MoSeTe (space group Pm), -0.8% biaxial strain in the (001) plane; vdW-DF-C09; V/N 22.7 Å³/atom
Al2AsSb (space group R3m), +1.5% shear strain between [1-100] and [0001]; PBE+D3(BJ); calculated band gap 0.48 eV
Au4PbSiSb4 (space group Amm2); GGA-PBE (remark: doubtful: it includes the strain energy of another functional's geometry); formation energy per atom 0.16 eV/atom
Cu2InSb (space group Pmma); LDA; formation energy per atom 0.07 eV/atom
HfWTi2O8 (space group Pmmm); GGA-PBEsol; formation energy per atom -2.88 eV/atom
Li2ZnTiH8 (space group P-1), at 10 GPa; GGA-PBEsol; ρ 2.921 g cm⁻³; avg. NN distance rNN 1.744 Å; smallest first-neighbour distance of lithium 1.766 Å; maximum first-shell bond length around lithium 2.048 Å; volume strain εV -21.71 %
Mg2SnSiO6 (space group R3); SevenNet-0 (machine-learned potential); formation energy per atom -2.38 eV/atom
tetragonal barium titanate, +1% uniaxial strain along [001]; vdW-DF-cx; ΔE vs. the undeformed cell 0.380 meV/atom; axial stress under uniaxial loading (tensile positive) 0.990 GPa
HfTiSi2 (space group Cmmm); GGA-PBE; lattice parameter a 3.781 Å; lattice parameter b 4.533 Å; cell length c 7.589 Å; ρ 7.214 g cm⁻³; avg. NN distance rNN 2.645 Å
Ga2AlAs3 (space group P3m1), +2.4% biaxial strain in the (0001) plane, other dimensions held; PET-OMAD-S+D3(BJ) (machine-learned potential); lowest Γ-point phonon frequency excluding acoustic modes (imaginary reported as negative) 53.53 cm^-1
AgInAsCl (space group I2_12_12_1); LDA; V/N 25.7 Å³/atom
TiGeO4 (space group P2_1/c); GGA-PBEsol; V/N 10.1 Å³/atom
CuAu-type InGaP2; GGA-PBE (remark: doubtful); ⟨ε∞⟩ 11.58
double perovskite Cs2CuBiCl6; PET-MAD-S 1.6 (machine-learned potential); V/N 28.9 Å³/atom
RuTi (space group Pm-3m); GGA-PBEsol; V/N 14.2 Å³/atom [expt.: volume = 14.42 Å³/atom (diffraction)]
ZrMnSn2 (space group Pmm2), no spin; GGA-PBEsol; lattice parameter a 3.279 Å; lattice parameter b 4.290 Å; cell length c 5.441 Å; ρ 8.321 g cm⁻³; avg. NN distance rNN 2.797 Å
Ga4Al2P3Bi3 (space group P-4m2); LDA; formation energy per atom -0.14 eV/atom
In4TeSe2S (space group R3m); r²SCAN; average electron effective mass 0.10 mₑ
ScYAl2O6 (space group R3), on the lattice of ScInAl2O6; LDA; calculated Eg (direct) 4.876 eV
tungsten diselenide (WSe2), 2D form; GGA-PBEsol; lattice parameter a 3.270 Å; avg. NN distance rNN 2.523 Å; vertical distance between the top and bottom atoms 3.349 Å
Ta2WCN2 (space group Amm2), +1.5% uniaxial strain along [010]; PET-OMAD-S (machine-learned potential); V/N 11.3 Å³/atom
GaY2BN4 (space group Pm); LDA; hole effective mass mh* harmonically averaged over directions 0.660 mₑ
TaNb3P4 (space group C2), +2.25% uniaxial strain along [100]; PET-OMAD-S (machine-learned potential); ΔE vs. the undeformed cell 7.884 meV/atom; axial stress under uniaxial loading (tensile positive) 7.247 GPa
CuBiTeCl2 (space group Cmcm); vdW-DF-cx; hole effective mass mh* harmonically averaged over directions 0.994 mₑ